Computed values

ordered W0.25Mo0.75 in P2/m / r2SCAN meta-GGA (remark: without LO-TO splitting) / highest zone-center phonon frequency: 266 cm-1
MgIn2VF6 in Fm-3m / r2SCAN+U (remark: without LO-TO splitting) / highest zone-center phonon frequency: 475 cm-1
monoclinic CsSnCl3 / r2SCAN+rVV10 (remark: without LO-TO splitting) / highest zone-center phonon frequency: 279 cm-1
Ni9O10 in P-1 / r2SCAN+U (remark: without LO-TO splitting) / highest zone-center phonon frequency: 561 cm-1
PdSe2O5 in C2/c / r2SCAN+rVV10 (remark: without LO-TO splitting) / highest zone-center phonon frequency: 827 cm-1
Mg6NiFeO8 in Pmmm / r2SCAN+U (remark: without LO-TO splitting) / highest zone-center phonon frequency: 614 cm-1
K3BS3 in P21/c / r2SCAN+rVV10 (remark: without LO-TO splitting) / highest zone-center phonon frequency: 833 cm-1
Ag2PbO2 in C2/c / r2SCAN meta-GGA (remark: without LO-TO splitting) / highest zone-center phonon frequency: 481 cm-1
HfTi2Pt4Sb4 in I-42m / r2SCAN meta-GGA (remark: without LO-TO splitting) / highest zone-center phonon frequency: 264 cm-1
Hf2TiNi2Rh2As4 in Pm / r2SCAN meta-GGA (remark: without LO-TO splitting) / highest zone-center phonon frequency: 299 cm-1
SrAlGeH in P3m1 / r2SCAN meta-GGA (remark: without LO-TO splitting) / highest zone-center phonon frequency: 1303 cm-1; vs measured: highest zone-centre phonon 1250 cm⁻¹ (powder, infrared and inelastic neutron scattering)
CuNbO3 in Pnma / r2SCAN meta-GGA (remark: has imaginary modes; without LO-TO splitting) / highest zone-center phonon frequency: 800 cm-1